alpha-KTe: theory against experiment

Lattice constant c. Calculations give 6.382 Å with GGA-PBEsol and 6.538 Å with r²SCAN. Measurements give 6.478 Å (diffraction).

Volume. Calculations give 42.99 Å³/atom with optB88-vdW, 43.15 Å³/atom with r²SCAN, 44.16 Å³/atom with PET-OMat-S (machine-learned potential), 41.51 Å³/atom with GGA-PBEsol, 43.95 Å³/atom with GGA-PBE and 41.85 Å³/atom with r2SCAN+rVV10. In the lab it is 43.66 Å³/atom (diffraction).

Lattice constant a. Calculations give 9.565 Å with r²SCAN and 9.493 Å with GGA-PBEsol. Measurements give 9.664 Å (diffraction).